Calculated properties

Within DFT-r2SCAN, MoWTaNb (space group #35) is found to have a volume per atom of 16.7 Å^3/atom.
Within WC, Zr2CN (space group #58) is found to have a volume per atom of 12.4 Å^3/atom.
Ca2FeO3 (space group Immm) (on the lattice of Sr2FeO3) was studied in DFT-PBEsol (remark: without LO-TO splitting), where its highest-frequency Γ mode without LO–TO splitting equals 576 cm^-1.
Within DFT-r2SCAN, Al4C2SSe (space group #82) (+3.6% shear, axes [100] and [001]) is found to have a strain energy of 6.397 meV atom⁻¹ and a σ_shear of 3.598 GPa.
Within DFT-r2SCAN, IrSiSe (space group #14) is found to have a ΔE_f of -0.64 eV/atom.
W2YLaN6 (space group #38) was studied in HLE16 (remark: doubtful), where its direction-averaged optical dielectric constant equals 8.441 and its direction-averaged n(0) equals 2.905.
PbSe2 (space group Pnnm) was studied in DFT-HSE06, where its volume per atom equals 32.2 Å^3/atom.
Cd4SeTe3 (space group #6) (under biaxial strain of -1% in the (001) plane) was studied in bond-order (force field), where its frequency of the lowest Γ-point optical mode (negative values denote imaginary frequencies) equals 48.38 cm^-1.
CoRhSi4 (space group I422) was studied in RPA@r²SCAN, where its energy of mixing ΔE_mix (reference states: CoSi2 and RhSi2, both in space group I4/mcm) equals 22.82 meV atom⁻¹.
Within SevenNet-0 (machine-learned potential), Al3In2As2Sb3 (space group #160) (under biaxial strain of -1.5% in the (0001) plane) is found to have a frequency of the lowest Γ-point optical mode (negative values denote imaginary frequencies) of 29.92 cm^-1.
Within TASK, AlBi3Se6 (space group #160) is found to have a calculated E_g^dir of 1.532 eV.
Within SevenNet-0 (machine-learned potential), Ba2Ag6SnPb (space group Amm2) is found to have a polycrystalline shear modulus in the Voigt-Reuss-Hill approximation of 11.25 GPa, a VRH-averaged elastic modulus E of 30.89 GPa, a Γ-point frequency of the computational cell's topmost phonon branch of 167.4 cm^-1, a Poisson's ratio from the Hill-averaged bulk and shear moduli of 0.373, a polycrystalline P-wave velocity of 2.709 km/s and a speed of sound (shear waves, polycrystal) of 1.218 km/s.
Within G0W0+BSE, Hf3Sr2O8 (space group #12) (at 4.5 GPa) is found to have a ground-state direct-exciton binding energy of 0.902 eV, a first bright exciton energy E_X of 6.121 eV and a refractive index n at 589 nm with electron-hole interaction of 1.936.
Ti2PtPdGa2 (space group P-6m2) was studied in PET-OMAD-S (machine-learned potential), where its volume per atom equals 14.8 Å^3/atom.
In2O3 (diindium trioxide) (space group #12) (under uniaxial strain of +3% in the [100] direction) was studied in DFT-HSE06, where its frequency of the lowest Γ-point optical mode (negative values denote imaginary frequencies) equals -28.30 cm^-1.
AlCuPdRh (space group #216) was studied in vdW-DF-cx, where its D(E) averaged from about 0.2 eV below to about 0.2 eV above E_F equals 0.280 states/eV per atom and its mean Fermi velocity ⟨v_F⟩ equals 6.281 10⁵ m/s.
CaB2S4 (space group Cccm) was studied in DFT-HSE06, where its calculated band gap equals 3.27 eV.
VMoO5 (vanadyl molybdate) (space group #85) was studied in rVV10, where its D(E) averaged from about 0.4 eV below to about 0.4 eV above E_F equals 0.123 states/eV per atom, its spin polarization near the Fermi level equals 44.79 % and its highest spin moment of any atom equals 0.643 Bohr magnetons. In experiments on it, the ordered moment is 0.41 μB (for V, 2 K, neutron powder diffraction).
Hg2OS (space group #8) (keeping the Cd2OS lattice) was studied in SevenNet-l3i5 (machine-learned potential) (remark: without LO-TO splitting), where its highest-frequency Γ mode without LO–TO splitting equals 486 cm^-1.
Nb2HfC3 (space group Immm) (on the lattice of Nb2TiC3) was studied in SOGGA, where its calculated band gap equals 0.00 eV.
Nb2Hf2CN3 (space group #47) was studied in DFT-r2SCAN, where its λ_ep equals 1.153 and its electronic mean free path at T = 300 K equals 2.716 nm.
Within DFT-HSE06, KRb5O2Te (space group #123) is found to have a ΔE_f of -0.94 eV/atom.
Within SevenNet-l3i5 (machine-learned potential), CsLiPbF6 (space group P312) is found to have a ΔE_f of -2.48 eV/atom.
MoAs2 (space group C2/m) (+1.6% biaxial strain in the (001) plane, other dimensions held) was studied in PET-MAD-S 1.6 (machine-learned potential), where its strain energy equals 7.833 meV atom⁻¹ and its average in-plane stress (tensile positive) equals 4.354 GPa.